DFT results

[SevenNet-l3i5 (machine-learned potential)] orthorhombic Cu₂SiS₃ (No. 36), uniaxially strained by +1% along [100]: cell volume per atom = 17.9 Å³/atom
[r2SCAN] Fr2Mn2BrCl5 (Amm2) (remark: not the ground state): cell volume per atom = 30.8 Å³/atom
[MS0] trigonal WMoRhAl₉ (No. 149): cell volume per atom = 14.9 Å³/atom
[HSE06] hexagonal LiAgTe (No. 187): cell volume per atom = 26.1 Å³/atom
[r2SCAN] cubic Sr₂AuAs (No. 225): cell volume per atom = 27.6 Å³/atom
[PBEsol] trigonal GaAl₅N₆ (No. 156): cell volume per atom = 10.6 Å³/atom
[r2SCAN] fluorite-type AuIn₂: cell volume per atom = 23.8 Å³/atom; vs experiment: volume = 22.91 Å³/atom (diffraction)
[r2SCAN] Mg3Cu2 (P-3m1): cell volume per atom = 18.0 Å³/atom
[r2SCAN] Ti2MoAu (Fm-3m): cell volume per atom = 16.0 Å³/atom
[rVV10] kawazulite (Bi₂Te₂Se): cell volume per atom = 34.0 Å³/atom
[SCAN] cubic ZnO (zinc oxide) (No. 216): cell volume per atom = 11.7 Å³/atom; vs experiment: ZnO (P63mc): volume = 11.90 Å³/atom (293 K, diffraction)
[WC] rhombohedral Y₂SbSe (No. 166): cell volume per atom = 25.9 Å³/atom
[HISS] AlB2-type HfB2 (P6/mmm): cell volume per atom = 9.8 Å³/atom; vs experiment: volume = 9.90 Å³/atom (diffraction)
[CHGNet 0.3.0 (machine-learned potential)] KNO3 (R3m), -0.5% biaxial strain in the (10-10) plane: cell volume per atom = 16.5 Å³/atom; vs experiment: unstrained KNO3 (R3m): volume = 15.92 Å³/atom (diffraction)
[SCAN] V (Pm-3n): cell volume per atom = 13.3 Å³/atom; vs experiment: V (Im-3m): volume = 13.89 Å³/atom (diffraction)
[MACE-MPA-0 (machine-learned potential)] LaCuZn2 (R3m): cell volume per atom = 20.6 Å³/atom